Calculated properties

Bi2SSe2 (space group C2/m); r²SCAN; calculated widest DOS gap near the Fermi level E_F 0.760 eV; calculated E_LUMO − E_HOMO 0.760 eV
beta′-MoO3, cobalt on the molybdenum site (site 1 of 2), 1/8 substitution; r2SCANh; calculated widest DOS gap near the Fermi level E_F 1.760 eV; calculated E_LUMO − E_HOMO 1.760 eV; total spin moment m_s of the cell 3 Bohr magnetons; largest on-site spin moment 1.018 Bohr magnetons; vs lab value: undoped MoO3 (orthorhombic layered, Pnma): band gap = 3.0 eV
SeSnTeZn (space group P63mc), free-standing 2D crystal, 1 monolayer; r2SCAN+rVV10 (remark: doubtful); conduction band minimum below the vacuum level 4.73 eV
Cr4Mo3V2(10-10) surface (space group P-3m1), 10.9-Å-thick slab; r2SCAN+rVV10; surface energy per unit area 3.72 J/m²